We ran PBEsol+U on a substitutional lutetium impurity at the tungsten site in wolframite-type ZnWO4 (1 in 4) and found that its net spin magnetization integrated over the cell is 3 Bohr magnetons and its largest local magnetic moment (spin contribution) is 0.579 Bohr magnetons.
We ran PBEsol on the (11-20) surface of HgAsP (space group R3m) (5.2 Å film) and found that its EA is 3.97 eV.
We ran LDA on C substituting for B in Mg3BN3 (space group P4/mmm) (1 in 8) and found that its calculated occupied-unoccupied gap is 0.000 eV.
We ran HSE06 on the (110) surface of CsBr2 (space group No. 139) (13.8 Å film) and found that its surface energy γ is 0.07 J/m2.
We ran HSE06 on the neutral zinc vacancy (site 2 of 5) in CdZn5S5Se (space group No. 8) (36-atom cell) (remark: doubtful: the k-mesh, or the interpolation on it, may be too coarse) and found that its calculated largest energy gap near the Fermi level is 2.698 eV.
We ran LDA on the (110) surface of MnAgAl2 (space group No. 123) (3.9 Å film) and found that its degree of spin polarisation around EF is -41.08 % and its largest local magnetic moment (spin contribution) is 3.373 Bohr magnetons.
When the (110) surface of Au2AgAl (space group No. 123) (6.6 Å film) is calculated with r2SCAN, the calculated energy gap is 0.00 eV.
When a substitutional lead impurity at the tin site in Pd7Sn (space group No. 225) (1 in 4) is calculated with OFR2, the density of electronic states g(E) within roughly 0.4 eV on either side of the Fermi level is 1.113 states/eV per atom.
When the (010) surface of MgCd2O3 (space group No. 9) (15.6 Å film) is calculated with r2SCAN+rVV10, the EA is 4.58 eV.
We ran HSE06 on the (001) surface of Pd8AuZn2 (space group No. 12) (17.8 Å film) (remark: doubtful: it includes the strain energy of another functional's geometry) and found that its surface energy γ is 1.55 J/m2.
When the (010) surface of Ta2Se3 (space group No. 11) (8.4 Å film) is calculated with HSE06 (remark: doubtful: it includes the strain energy of another functional's geometry), the surface energy γ is 0.87 J/m2.
We ran r2SCAN on CaPtAl2 (space group No. 160) and found that its mean atomic volume is 21.4 Å³ per atom.
We ran OFR2 on a substitutional bromine impurity at the oxygen site in zircon-type BiVO4 (1 in 24) (remark: doubtful) and found that its calculated largest energy gap near the Fermi level is 1.987 eV.
We ran r2SCAN+rVV10 on Ni6In2C (space group No. 225) and found that its mean atomic volume is 11.7 Å³ per atom.
When NiBi2O6 (space group No. 136) is calculated with SOGGA (remark: doubtful), the total magnetic moment per atom is 0.14 μB per atom.
We ran r2SCAN+rVV10 on a neutral Ti vacancy (site 1 of 3) in ScTi5Co6 (space group Immm) (24-atom cell) and found that its density of electronic states g(E) within roughly 0.4 eV on either side of the Fermi level is 0.438 states/eV per atom, its degree of spin polarisation around EF is 54.61 %, its net spin magnetization integrated over the cell is 6.81 Bohr magnetons and its largest local magnetic moment (spin contribution) is 1.296 Bohr magnetons.
We ran r2SCAN+D3(BJ) on a nanosheet of ZrWMoS6 (space group No. 8) (2 layers) (remark: doubtful) and found that its valence band maximum below the vacuum level is 6.17 eV.
When Tl2HfCl4IBr (space group No. 8) is calculated with PET-OMat-S (machine-learned potential) (remark: doubtful: it relaxed to a cell whose proportions differ from the given one's by over 8%), the isotropic shear modulus μ (Hill approximation) is 1.75 GPa, the modulus of elasticity (Hill average) is 4.69 GPa, the highest Γ-point phonon frequency of the simulation cell is 298.6 cm⁻¹, the formation energy referenced to the C2/m phases of Tl2HfCl4Br2 and Tl2HfCl4I2 is 0.444 meV per atom, the polycrystalline Poisson's ratio ν (Hill average) is 0.344 and the longitudinal sound velocity vl (polycrystalline) is 1.222 km/s.
When CaFeOSe (space group No. 62) is calculated with r2SCAN+rVV10, the largest local magnetic moment (spin contribution) is 3.174 Bohr magnetons. In the lab, CaFeOSe (Cmc21) shows an ordered moment of 3.52 μB (for Fe, 5 K, powder neutron diffraction).
When a substitutional lead impurity at the zirconium site (site 3 of 3) in ZrNbCN (space group No. 156) (1 in 12) is calculated with PBEsol, the density of electronic states g(E) within roughly 0.4 eV on either side of the Fermi level is 0.300 states/eV per atom.
We ran r2SCAN on orthorhombic CV2 and found that its formation energy per atom is -0.60 eV per atom. When CV2 (phase not stated) is measured, the formation enthalpy is -147.5 kJ/mol (298 K).
We ran r2SCAN on Zn substituting for Al in LaYGaAl (space group F-43m) (1 in 16) and found that its density of electronic states g(E) within roughly 0.4 eV on either side of the Fermi level is 0.445 states/eV per atom.
When a neutral scandium self-interstitial in Sc3O (space group No. 193) (24-atom cell, O-rich) is calculated with mBEEF (remark: doubtful: it includes the strain energy of another functional's geometry), the E_f is 5.24 eV.
We ran BEEF-vdW on the neutral oxygen vacancy in CsMnO6At (space group No. 149) (27-atom cell) and found that its net spin magnetization integrated over the cell is 6.999 Bohr magnetons and its largest local magnetic moment (spin contribution) is 2.589 Bohr magnetons.